With r2SCAN+rVV10, we obtain for CaKBr₃ [Cmcm, orthorhombic] a formation energy of -2.2 eV per atom. With r2SCAN+rVV10, we obtain for La₃Cs₃Sb₄ [I4̄3d, cubic] a formation energy of -0.7 eV per atom. Calculations on Al₄NiYSi₂ [R3̄m, rhombohedral] with DFT (PBE) yield a formation energy of -0.5 eV per atom. Calculations on Sr3Cu2O5 [Immm] with r2SCAN meta-GGA yield a density of 5.59 g/cm³, an energy above competing phases of 0 meV/atom and a cohesive energy of 4.90 eV/atom. With r2SCAN+rVV10, we obtain for PtTe [P3̄m1, trigonal] a net magnetic moment of 0.0 μB per atom. Calculations on AuLiSe [Cmme, orthorhombic] (treated as non-magnetic) with r2SCAN+rVV10 yield a formation energy of -0.7 eV per atom. With HSE06 hybrid DFT, we obtain for Li4TiS4 [Cmcm] a computed band gap of 3.3 eV. With r2SCAN+rVV10, we obtain for TiAc₂SeS₄ [Pmc2₁, orthorhombic] a density of 6.18 g/cm³ and a cohesive energy of 5.56 eV/atom. Calculations on OsRe₅C₂ [P3̄m1, trigonal] with r2SCAN meta-GGA yield a density of 19.36 g/cm³, an energy above competing phases of 87 meV/atom, a cohesive energy of 7.63 eV/atom and a states at Fermi level of 0.60 per eV per atom. Calculations on ScNaO₂ [Fd3̄m, cubic] with PBEsol, at 300 K with vibrations yield a volume at 300 K with vibrations by PBEsol of 11.59 Å³ per atom. In experiments on ScNaO2 (R-3m), the volume is 11.77 Å³/atom (diffraction). With DFT (PBE), we obtain for PbPdY [P6̄2m, hexagonal] a volume of 23 Å³ per atom. With r2SCAN meta-GGA, we obtain for ZrScP₂ [R3̄m, rhombohedral] a formation energy of -1.6 eV per atom. Calculations on SrCaMgP2 [P3m1] with r2SCANh yield a net magnetic moment of 0.0 μB per atom. With r2SCAN+U, we obtain for CsCoFeO4 [P2221] a net magnetic moment of 0.0 μB per atom. Calculations on MnRb₂Cl₅ [Cmc2₁, orthorhombic] (double counting: following, kelvin: 600) with PBEsol+DMFT at 600 K, paramagnetic yield a gap of the paramagnet by DMFT of 1.0 eV, a paramagnet's largest lasting local moment along one axis by DMFT of 4.0 μB and a largest instantaneous local moment along one axis by DMFT of 4.14 μB. Calculations on CuCsCl₃ [C2/c, monoclinic] with r2SCAN meta-GGA yield a volume of 28 Å³ per atom. As measured, CuCsCl3 (P6122) has a volume of 26.94 Å³/atom (diffraction). Calculations on ZrAg₂Tl₂Se₄ [C2/m, monoclinic] with r2SCAN+rVV10 yield a density of 7.79 g/cm³, an energy above competing phases of 13 meV/atom and a cohesive energy of 3.83 eV/atom. With DD-r2SCANH with spin-orbit coupling, we obtain for Bi₂Sr₂O₃S₂ [C2, monoclinic] an excess of the least direct gap over the band gap by DD-r2SCANH of 0.10 eV. Calculations on Be₂Pt₃Sr [P6/mmm, hexagonal] with r2SCAN meta-GGA yield a net magnetic moment of 0.0 μB per atom. Calculations on VIBr [Pnma, orthorhombic] with HSE06 hybrid DFT yield a computed least direct gap of 3.43 eV. With r2SCAN meta-GGA, we obtain for Al₃Fe₄Mn₅ [C2/m, monoclinic] a net magnetic moment of 2.3 μB per atom. Calculations on LuLiO₂ [P3m1, trigonal] with r2SCAN meta-GGA yield a computed least direct gap of 4.68 eV. Calculations on Ni₂BaAs₄ [I4/mmm, tetragonal] with r2SCAN meta-GGA yield a net magnetic moment of 0.0 μB per atom. With r2SCAN+U, we obtain for CrVF4 [C2/m] a density of 3.89 g/cm³ and an energy above competing phases of 19 meV/atom.